DFT results

Sc2EuTe4 (space group P2/m) was studied in hybrid DFT (HSE06), where its theoretical band gap equals 0.51 eV.
Within DFT (r2SCAN), Fr2S2O6 (space group P63mc) is found to have a theoretical band gap of 5.72 eV.
Within hybrid DFT (HSE06), Mn6OF11 (space group Amm2) is found to have a theoretical band gap of 0.00 eV.
FeLi4Po3O12 (space group P2) was studied in hybrid DFT (HSE06), where its theoretical band gap equals 1.01 eV.
double perovskite strontium magnesium molybdate (space group I4/m) was studied in GW (G0W0@r²SCAN), where its theoretical band gap equals 4.05 eV. As measured, Sr2MgMoO6 (I4/m) has a band gap of 2.7 eV (powder, diffuse reflectance).
Rh2NiV (space group P4/mmm) was studied in DFT (r2SCAN), where its theoretical band gap equals 0.00 eV.
Within hybrid DFT (HSE06), C5H8N4O3 (space group P21) is found to have a theoretical band gap of 3.47 eV.
Within DFT (r2SCAN), Y2CoPt3Si4 (space group P-4m2) is found to have a theoretical band gap of 0.00 eV.
TlOBr (space group Pmmn) was studied in hybrid DFT (HSE06), where its theoretical band gap equals 1.58 eV.
Within hybrid DFT (HSE06), Ir3RuCa2Ba6O18 (space group Cm) is found to have a theoretical band gap of 0.34 eV.
Within DFT (r2SCAN), TaRu3 (space group I4/mmm) is found to have a theoretical band gap of 0.00 eV.
Within r²SCAN+rVV10, PbSeBr6 (space group R-3) is found to have a theoretical band gap of 1.34 eV.
Within hybrid DFT (HSE06), Co2SrO4 (space group P21/m) is found to have a theoretical band gap of 2.71 eV.
Within hybrid DFT (HSE06), TaTiAlO6 (space group P42nm) is found to have a theoretical band gap of 3.67 eV.
Within hybrid DFT (HSE06), Mn5LiCl12 (space group C2/m) is found to have a theoretical band gap of 0.45 eV.
PuH2Cl8 (space group P-1) was studied in hybrid DFT (HSE06), where its theoretical band gap equals 1.43 eV.